Calculated properties

[DFT (PBEsol)] monoclinic LuScTa₂O₈ (No. 3), under uniaxial strain of -1% in the [001] direction: first-shell O bond distance (max.) = 2.250 Å, average strain perpendicular to the loading direction = 0.312 %
[LAK] trigonal B₂CS (No. 156) (remark: doubtful: it includes the strain energy of another functional's geometry): formation energy per atom = -0.1 eV atom⁻¹
[r2SCAN meta-GGA] perovskite KMgF₃ (No. 221): volume per atom = 13 Å3/atom [lab value: volume 12.70 Å³/atom (diffraction)]
[PBE0] trigonal ZnGeN₂ (No. 156): computed E_g = 1.0 eV [lab value: ZnGeN2 (Pna21): band gap 3.4 eV (direct)]
[rev-vdW-DF2] monoclinic ordered Sn₀.₂₅Ge₀.₇₅O (No. 6): volume per atom = 17 Å3/atom
[DFT (PBE)] MnCr2O4 (I41md): total magnetic moment per atom = 0.0 μB per atom [lab value: MnCr2O4 (spinel, Fd-3m): saturation moment per atom 0.171 μB]
[DFT (PBEsol)] Th3Pb2 (P4/mbm) (remark: without LO-TO splitting): ω_max(Γ) = 142 1/cm
[PET-MAD-S 1.6+D3(BJ) (machine-learned potential)] orthorhombic ordered Sb₂Se₁.₅S₁.₅ (No. 31), -1.6% equibiaxial strain in (010): E(ε) − E(0) = 2.794 meV/atom, average in-plane stress (σ_xx + σ_yy)/2 (tensile > 0) = -1.056 GPa
[DFT (PBEsol)] monoclinic Cu₃In₂AlO₆ (No. 12), +1% equibiaxial strain in (001): volume per atom = 13 Å3/atom
[r2SCAN meta-GGA] monoclinic PtPdGeSi (No. 6), +2.4% strain along the [100] axis, no transverse cell relaxation: N(E) within ~0.2 eV of E_F = 0.272 states/eV per atom, E(ε) − E(0) = 6.248 meV/atom, uniaxial normal stress (compression negative) = 5.361 GPa
[r2SCAN meta-GGA] rhombohedral GeBi₂Te₄ (No. 166) (remark: doubtful: it includes the strain energy of another functional's geometry): formation energy per atom = 0.0 eV atom⁻¹ [lab value: formation enthalpy -114 kJ/mol]
[DFT (PBE)] tetragonal KLaSn₂O₆ (No. 123): electron band mass = 0.21 m_e
[DFT (PBEsol)] tetragonal YInAlN₃ (No. 107): a-axis lattice constant = 3.297 Å, unit cell dimension c = 13.30 Å, density = 6.266 g/cc, mean nearest-neighbor separation = 2.091 Å
[PET-OMat-S (machine-learned potential)] rhombohedral ScYN₂ (No. 166): volume per atom = 13 Å3/atom
[DFT (PBEsol)] rhombohedral Ba₄HfO₆ (No. 167): volume per atom = 18 Å3/atom
[AM05] rhombohedral Pb₂SnTiO₆ (No. 160): reciprocal of the direction-averaged inverse hole effective mass = 0.748 m_e
[DFT (PBE)] tetragonal ordered In₀.₅Ga₀.₅ (No. 119), keeping the PbGa lattice: N(E) within ~0.2 eV of E_F = 0.560 states/eV per atom, average Fermi velocity = 11.75 10⁵ m/s
[DFT (PBEsol)] monoclinic ordered Hf₀.₂₅Ti₀.₇₅S₂ (No. 8): volume per atom = 20 Å3/atom
[DFT-LDA] Cr6Cu2CN (Fm-3m), +2.4% biaxial strain in the (111) plane: N(E) within ~0.2 eV of E_F = 1.349 states/eV per atom
[AM05] Ni3AgBi (P-6m2) (remark: doubtful: it includes the strain energy of another functional's geometry): formation energy per atom = 0.3 eV atom⁻¹
[DFT (PBEsol)] Au2AgIn (Pmm2): volume per atom = 18 Å3/atom
[DFT (PBEsol)] monoclinic Pt₂NiCu₃ (No. 8), -2% equibiaxial strain in (001): E(ε) − E(0) = 13.41 meV/atom, average in-plane stress (σ_xx + σ_yy)/2 (tensile > 0) = -8.769 GPa
[SevenNet-l3i5 (machine-learned potential)] trigonal Co₃Pd₅Ni₂ (No. 156), under uniaxial strain of -1.5% in the [112̄0] direction: volume per atom = 13 Å3/atom
[GW (G₀W₀@PBE)] trigonal ordered Ga₀.₅Al₀.₅Sb (No. 156): computed E_g = 0.6 eV
[DFT (PBEsol)] cubic ordered InP₀.₂₅As₀.₇₅ (No. 215): formation energy per atom = -0.2 eV atom⁻¹
[RPBE] hexagonal NiAuIn (No. 194): computed E_g = 0.0 eV
[DFT (PBEsol)] tetragonal BaSe₃ (No. 113), under uniaxial strain of +3% in the [100] direction: volume per atom = 27 Å3/atom [lab value: unstrained BaSe3 (P-421m): volume 28.15 Å³/atom (diffraction)]
[DFT (PBEsol)] monoclinic Ga₂Al₂P₃As (No. 6), +2.4% equibiaxial strain in (100) (remark: doubtful): orientationally averaged electronic relative permittivity ε_r,∞ = 10.39, long-wavelength refractive index n_∞ averaged over polarisation directions = 3.223
[SCAN] rock-salt HfN (No. 225), +3% biaxial strain in (001), no Poisson relaxation: computed E_g = 0.0 eV [lab value: unstrained HfN (Fm-3m): band gap 0 eV (a metal, no gap)]
[DFT (PBE)] orthorhombic WMo₂Si₆ (No. 21): lowest q = 0 optical phonon frequency ν_opt (minus sign if imaginary) = 168.0 1/cm
[DFT (PBEsol)] cubic Mn₃Ge (No. 223), under uniaxial strain of +2% in the [001] direction: density = 8.758 g/cc, mean nearest-neighbor separation = 2.297 Å, d_min(Mn–first shell) = 2.210 Å, first-shell Mn bond distance (max.) = 2.773 Å, average strain perpendicular to the loading direction = -0.596 %
[DFT (PBE)] Hf2N2O (Cmc21): density = 6.554 g/cc, mean nearest-neighbor separation = 1.986 Å, a-axis lattice constant = 10.92 Å, unit-cell edge length b = 6.382 Å, unit cell dimension c = 5.829 Å, average of the 4 shortest interatomic distances from the Hf site = 2.025 Å